Crystal, Symmetry, Case, Theory, Remark, Result, lab value
Pb3Ga3Ge2SbO14, P321, -, GGA-PBEsol, without LO-TO splitting, highest Γ-point phonon frequency 803 1/cm, -
Zr4SiC2P, P-6m2, -, DFT-LDA, -, E_f -1.04 eV per atom, -
TiZr2Se3S3, P1, using the HfZr2Se3S3 cell parameters, rVV10, without LO-TO splitting, highest Γ-point phonon frequency 293 1/cm, -
PdGa, Pm-3m, -, GGA-PBEsol, -, mean density of states in a window of roughly ±0.2 eV centred on E_F 0.329 states/eV per atom; mean Fermi velocity ⟨v_F⟩ 8.887 10⁵ m/s, -
Co4AlIn2Ge, Pmmm, +4.5% biaxial strain in the (001) plane, GAM, -, mean density of states in a window of roughly ±0.2 eV centred on E_F 0.916 states/eV per atom; spin polarization P close to the Fermi level -46.48 %; maximum atom-resolved spin moment 0.903 μB; strain energy E_s 45.10 meV per atom; mean in-plane stress (negative in compression) 10.53 GPa, -
LiZn2GaO4, I-42m, -, MACE-MPA-0 (machine-learned potential), -, G_Hill 47.39 GPa; Hill Young's modulus E_H 124.3 GPa; elastic constant C11 140.7 GPa; elastic constant C12 89.23 GPa; elastic constant C13 95.99 GPa; elastic constant C33 142.7 GPa, -
Pd8Ga, I4/mmm, -, r²SCAN, -, cell volume per atom 14.8 Å³/atom, -
Zn3Ga2Se6, R3, +1% uniaxial strain along [0001], r²SCAN, -, average lateral strain -0.204 %, -
ZrV5C6, P4/mmm, -, DFT-LDA, doubtful: it includes the strain energy of another functional's geometry, E_f -0.46 eV per atom, -
Ni5SiAs, P4/mmm, +0.5% strain applied along the [001] axis, PET-OMat-S (machine-learned potential), -, lowest zone-center optical phonon frequency (negative if imaginary) 137.5 1/cm, -
YLuCo2C2, Fmmm, -, rev-vdW-DF2, -, magnetic moment per atom 0.12 Bohr magnetons per atom, -
MgZrF6, R-3, -, revPBE0+SOC, -, cell volume per atom 16.3 Å³/atom, -
Ti2RuZn, P4/mmm, -, MS1, -, cell volume per atom 14.8 Å³/atom, -
MgZnS2, P3m1, -1.2% biaxial strain in the (0001) plane, r2SCAN+D4, -, theoretical bandgap energy 3.12 eV, -
normal spinel Mg2SnO4, Fd-3m, -, PET-OMat-S (machine-learned potential), -, cell volume per atom 11.6 Å³/atom, -
CsAgH3, I4/mmm, -, HSE, -, E_f 0.02 eV per atom, -
W2P3, P-6m2, -, HISS+SOC, -, theoretical bandgap energy 0.00 eV, -
NiCu, Amm2, -, SevenNet-l3i5 (machine-learned potential), -, E_f 0.01 eV per atom, -
half-Heusler ZrPdSn, -, -, GGA-PBEsol, -, lowest zone-center optical phonon frequency (negative if imaginary) 176.7 1/cm, -
Ti3Ag, Pm-3n, -, EAM (force field), -, cell volume per atom 18.3 Å³/atom, Ti3Ag (P4/mmm): volume = 17.31 Å³/atom (diffraction)
SrEuCu2As2, P-3m1, -, r²SCAN, -, elastic constant C13 35.18 GPa; elastic constant C33 94.04 GPa; elastic constant C44 40.89 GPa; maximum atom-resolved spin moment 6.879 μB; ν_H 0.217; polycrystalline P-wave velocity 4.421 km/s, -
BaCu3O4, Cmmm, -, PBEsol+DMFT, -, theoretical bandgap energy 0.00 eV, -
Hg2SSe, P-4m2, -, WC, -, theoretical bandgap energy 0.00 eV, -
CaAgN, P42/mmc, -, HSE, -, theoretical E_g^dir 1.223 eV, -